DFT results

| Crystal | Symmetry | System | expt. | Theory | Remark | Result |
|---|---|---|---|---|---|---|
| L11 CuPt | R-3m | Ga on the Cu site, 1 in 16 | - | r2SCAN | - | density of states within about 0.4 eV of the Fermi level 0.469 states/eV per atom |
| Ga3MnLa3Ge2 | P-62m | - | - | PBEsol | not the ground state; without LO-TO splitting | highest zone-center phonon frequency 198 cm⁻¹ |
| Rh3Ti2Mg | P4/mmm | Ni on the Rh site (next to 4 Mg, 6 Rh and 4 Ti), 1 in 12 | - | r²SCAN+SOC | - | density of states within about 0.4 eV of the Fermi level 0.778 states/eV per atom |
| Ga3Re | P42/mnm | (100) facet, 6.5 Å film | - | PBEsol | - | work function 4.30 eV |
| HgTeSe2 | C2/m | free-standing 2D crystal, 3 layers | - | r²SCAN+D3(BJ) | - | cleavage energy 0.53 J/m² |
| Bi4SiGeO10 | Cm | - | - | WC | doubtful: it includes the strain energy of another functional's geometry | formation energy -1.67 eV per atom |
| HgCd2SSe2 | P3m1 | - | - | Stillinger-Weber (force field) | - | volume 26.8 Å³ per atom |
| Al3InAs2Sb2 | R3m | - | - | HSE06 | - | theoretical widest gap near the Fermi level 1.085 eV; theoretical gap between filled and empty levels 1.085 eV |
| SiO2 | P6322 | Re substituting for Si, 25% Re | - | TASK | doubtful: differences from other cells or methods may come from unequal k-meshes, smearings or other settings | largest spin moment on one atom 0.852 μB |
| Zn7CdS7Se | P3m1 | P on the Se site, 1 in 4 | - | HSE06 | doubtful | theoretical widest gap near the Fermi level 1.442 eV; net spin moment of the cell 0.000 μB; largest spin moment on one atom 0.000 μB |
| Zn4CdS5 | Cm | neutral H interstitial, 30-atom cell | Zn4CdS5 (alloy, F-43m): band gap 3.25 eV (film, 190 nm, optical absorption) | PBEsol | - | theoretical widest gap near the Fermi level 1.572 eV; theoretical gap between filled and empty levels 0.000 eV |
| Cu5Au | Cmmm | (100) facet, 7.3 Å film | - | HSE06 | doubtful: it includes the strain energy of another functional's geometry | surface energy 1.33 J/m² |
| GaMn2InO6 | R3 | neutral In vacancy, 40-atom cell | - | r²SCAN+rVV10 | - | net spin moment of the cell 29 μB; largest spin moment on one atom 3.546 μB |
| FrCs3CuBr3 | Amm2 | - | - | PBEsol | - | bulk modulus 11 GPa |
| BeCsBr3 | R3m | - | - | PBEsol | - | lattice constant a 7.416 Å; lattice constant c 10.74 Å |
| Sn3HfSe8 | P-1 | P on the Se site (site 1 of 4), 1 in 16 | - | r²SCAN+D3(BJ) | doubtful: it includes the strain energy of another functional's geometry | substitution energy 2.27 eV |
| Rh7V3 | C2/m | (110) facet, 14.5 Å film | - | HSE06 | - | theoretical band gap 0.00 eV |
| AuMoV2 | P4/mmm | - | - | PET-OMat-S (machine-learned potential) | - | formation energy -0.04 eV per atom |
| RhMg2Sr | R3m | (11-20) facet, 6.9 Å film | - | r²SCAN+SOC | doubtful: it includes the strain energy of another functional's geometry | surface energy 0.80 J/m² |
| Ag2Pt3 | I4/mmm | (101) facet, 8.3 Å film | - | r2SCAN | - | work function 4.85 eV |
| Ga3In2P4As | Cm | - | - | PBEsol | - | hole mass (harmonic mean over directions) 0.149 m_e; shear modulus (Hill average) 41.07 GPa; Young's modulus (Hill average) 103.9 GPa; Poisson's ratio (Hill average) 0.265; Vickers hardness (empirical estimate) 6.201 GPa |
| VAlO4 | Cmcm | (110) facet, 9.1 Å film | - | HSE06 | - | theoretical smallest direct gap 2.873 eV |
| Al5GaSrBa4 | P-6m2 | Zn on the Ga site, 1 in 4 | - | vdW-DF-cx | doubtful: it includes the strain energy of another functional's geometry | substitution energy 1.22 eV |
| KGaSe2 | C2/c | (001) surface, 21.4 Å film | - | HSE06 | - | theoretical smallest direct gap 3.407 eV |